DFT results

La3YCo in C2/m by r2SCAN → L* (CIELAB colour) 81, CIELAB a* -1, CIELAB b* 1, CIELAB chroma 1
TbFeSi in P4/nmm by r2SCAN → intensity reflection coefficient at 450 nm 43 %, intensity reflection coefficient at 550 nm 44 %, intensity reflection coefficient at 633 nm 48 %, intensity reflection coefficient at 650 nm 49 %
Na3DyTm2S6 in C2/m by HSE06 (remark: 4f levels left out) → calculated min. direct gap 3.66 eV
MgTiSn(PO4)3 in R3c by r2SCAN+U → P 3p orbital occupancy per atom 1.0, phosphorus 3p band centre (filled states only, valence band top at zero) -7.78 eV, O 2p orbital occupancy per atom 5.0, oxygen 2p band centre (filled states only, valence band top at zero) -5.49 eV
CaSn4Se6 in P1 by r2SCAN+rVV10 → E_above_hull 118 meV/atom, atomisation energy per atom 3.62 eV atom⁻¹, calculated density 5.24 g/cm³, DFT+SOC formation energy -0.682 eV atom⁻¹
epsilon-NiIn by r2SCAN → EFG tensor eigenvalue Vzz for Ni 2.31 ×10²¹ V/m², asymmetry parameter of the electric field gradient at Ni 0.96, magnitude of CQ(Ni) 9.05 MHz, Ni NQR frequency ν_NQR (highest line) 5.18 MHz
Ba2Cu2AmNbO8 in P4/mmm by r2SCAN+U → magnitude of CQ(Cu) 56.4 MHz, Cu NQR frequency ν_NQR (highest line) 28.2 MHz, EFG tensor eigenvalue Vzz for Nb -7.31 ×10²¹ V/m², asymmetry parameter of the electric field gradient at Nb 0.01, magnitude of CQ(Nb) 56.6 MHz, Nb NQR frequency ν_NQR (highest line) 9.43 MHz
YCr2C2 in Fddd by r2SCAN → EFG tensor eigenvalue Vzz for Y -7.50 ×10²¹ V/m², asymmetry parameter of the electric field gradient at Y 0.23, EFG tensor eigenvalue Vzz for Cr 1.94 ×10²¹ V/m², asymmetry parameter of the electric field gradient at Cr 0.91, magnitude of CQ(Cr) 7.03 MHz, Cr NQR frequency ν_NQR (highest line) 3.97 MHz
KMnAlO4 in P2/m by r2SCAN+U → electron band mass 2.50 m0
MgPt9Ga2 in P4/mmm by r2SCAN → ⟨V_Bader⟩(Mg) 4.9 Å3, ⟨V_Bader⟩(Pt) 17.2 Å3, ⟨V_Bader⟩(Ga) 10.2 Å3
Na3In(PO4)2 in C2/m by r2SCAN → volume per atom 12 Å³/atom [experiment: Na3In(PO4)2 (P21/m): volume = 11.85 Å³/atom (diffraction)]
Ca2Ni6BP in R-3m by r2SCAN → mean imaginary part of the interband dielectric function from 800 to 2500 nm 43
LaCu12Be in Fm-3c by r2SCAN → volume per atom 13 Å³/atom
C4H5N3 in Cmc21 by r2SCAN → bandgap (r2SCAN, SOC not included) 4.80 eV
K2TeS4 in C2/m by r2SCAN+rVV10 → volume per atom 26 Å³/atom
RbKTeO4 in Ama2 by r2SCAN → volume per atom 21 Å³/atom
C18H14BrN in P1 by r2SCAN+rVV10 → effective mass of electrons at an angle of 4° to [1−11] 3.4 m0, electron eff. mass (28° off the (100) normal) 25 m0
HfSn2 in Cmcm by r2SCAN → L* (CIELAB colour) 79, CIELAB a* 0.00, CIELAB b* 0.00, CIELAB chroma 0.00
Ba3Au2Zn2Sb4 in P-3m1 by HSE06 → calculated E_gap with SO coupling 0.00 eV
V6GaSb in Amm2 by r2SCAN → minimum V–V interatomic distance 2.47 Å, V–Ga nearest-neighbor distance 2.60 Å, V–Sb nearest-neighbor distance 2.65 Å
SrAg5Sn7 in Imm2 by r2SCAN → Ag 4d orbital occupancy per atom 9.8, barycentre of the filled part of the Ag 4d band referenced to the Fermi energy -5.22 eV, Sn 5s orbital occupancy per atom 1.7, barycentre of the filled part of the Sn 5s band referenced to the Fermi energy -7.05 eV, Sn 5p orbital occupancy per atom 2.7, barycentre of the filled part of the Sn 5p band referenced to the Fermi energy -3.18 eV
Sc2S2ICl in Pmm2 by r2SCAN+rVV10 → E_above_hull 9 meV/atom, atomisation energy per atom 5.00 eV atom⁻¹, calculated density 3.35 g/cm³, DFT+SOC formation energy -2.101 eV atom⁻¹
Rb3TlU2Te6 in C2/m by r2SCAN+rVV10 → electron band mass 39.00 m0
KNbS4 in C2/c by r2SCAN+rVV10 → E(VB) − E(VB−1) 0.11 eV